Simulation summary

Formula & Space group & System & Method & Remark & Result & measured \\
\hline
hexagonal Ag1 Zn1 Zr1 & P$\bar{6}$m2, No. 187 & - & r2SCAN-L & - & formation energy per atom -0.14 eV atom⁻¹ & - \\
Li2Mg2SbAs & P4mm & - & DFT-LDA & - & volume 21.0 Å3/atom & - \\
monoclinic Lu1 O4 W1 & P2/c, No. 13 & at p = 10 GPa & r2SCAN meta-GGA & without LO-TO splitting & highest-frequency Γ mode without LO–TO splitting 877 cm-1 & - \\
orthorhombic Cu2 Mg1 Se4 Si1 & Pmn2$_{1}$, No. 31 & - & HSE06 hybrid DFT & - & calculated smallest valence-to-conduction band gap at the same k-point 2.115 eV & - \\
tetragonal K1 Li1 Na1 Se4 V1 & I$\bar{4}$, No. 82 & - & GGA-PBEsol & - & formation energy per atom -0.91 eV atom⁻¹ & - \\
tetragonal Ca1 Cu2 P1 & I$\bar{4}$m2, No. 119 & - & HISS & without LO-TO splitting & highest-frequency Γ mode without LO–TO splitting 355 cm-1 & - \\
ZrTi3Ge2 & I4mm & - & HSE06 hybrid DFT & - & min. optical phonon freq. at Γ (imag. as negative) 117.9 cm-1 & - \\
monoclinic magnesium metavanadate (MgV$_{2}$O$_{6}$) & C2/m, No. 12 & -1.6% equibiaxial strain in (010) & PET-OMat-S (machine-learned potential) & without LO-TO splitting & highest-frequency Γ mode without LO–TO splitting 966 cm-1 & unstrained MgV2O6 (C2/m): highest zone-centre phonon 925 cm⁻¹ (powder, Raman) \\
trigonal Au2 In2 Sb1 & P$\bar{3}$m1, No. 164 & ε = -4.5% along [11$\bar{2}$0], all other strain components zero & r2SCAN meta-GGA & without LO-TO splitting & highest-frequency Γ mode without LO–TO splitting 153 cm-1 & - \\
rhombohedral Cs1 Li1 Na1 P1 & R3m, No. 160 & constrained to the CsNaLiAs lattice & HSE06 hybrid DFT & - & calculated E$_{gap}$ 0.72 eV & - \\
tetragonal ordered Ge$_{0.5}$Si$_{0.5}$O$_{2}$ & I4$_{1}$md, No. 109 & ε_[110] = +1%, uniaxial & r2SCAN meta-GGA & - & volume 8.6 Å3/atom & - \\
tetragonal Mg2 Y1 & I4/mmm, No. 139 & - & DFT-LDA & - & formation energy per atom -0.06 eV atom⁻¹ & Mg2 Y1 (P63/mmc): formation enthalpy -42.61 kJ/mol (calorimetry) \\
SnPb3F4Br4 & Cm & +1.6% uniaxial strain along [010] & rVV10 & - & volume 27.0 Å3/atom & - \\
TiSiO4 & Cmmm & +3% shear strain between [010] and [001] & DD-RSH-CAM & - & calculated E$_{gap}$ 3.69 eV & - \\
tetragonal Ba1 Cu1 Sr1 & I4mm, No. 107 & - & GGA-PBEsol & - & volume 34.9 Å3/atom & - \\
triclinic Au2 Br5 I3 Tl2 & P1, No. 1 & - & HSE06 hybrid DFT & - & calculated smallest valence-to-conduction band gap at the same k-point 1.299 eV & - \\